Calculated properties

When LaNiSb in F-43m is calculated with HSE, the calculated min. direct gap is 1.45 eV.
We ran HSE on TlGaSe2 in I4/mcm and found that its calculated min. direct gap is 0.93 eV.
In experiments on Ga3AlN4 (alloy, P63mc), the band gap is 3.95 eV (film, 106 nm, 300 K, spectroscopic ellipsometry). We ran HSE on Ga3AlN4 in Pm and found that its calculated min. direct gap is 3.72 eV.
We ran r2SCANh on Ruddlesden–Popper Sr3V2O7 and found that its calculated min. direct gap is 1.37 eV, its density is 5.29 g/cc and its energy relative to the most stable decomposition products is 1 meV atom⁻¹.
In the lab, LaBi2O4Cl (P21/c) shows a band gap of 2.79 eV (powder, optical absorption edge). We ran HSE on LaBi2O4Cl in P21/c and found that its calculated min. direct gap is 3.46 eV and its calculated band gap including spin-orbit coupling is 3.22 eV.
In the lab, BiSeI (Pnma) shows a smallest direct gap of 1.39 eV (film, room-temperature photoluminescence peak). When bismuth selenoiodide in Pnma is calculated with HSE, the calculated min. direct gap is 2.20 eV.
When Ba4Hf3O10 in I4/mmm is calculated with HSE, the calculated min. direct gap is 5.31 eV.
We ran HSE on Ba2Sc2O5 in Ima2 and found that its calculated min. direct gap is 4.19 eV.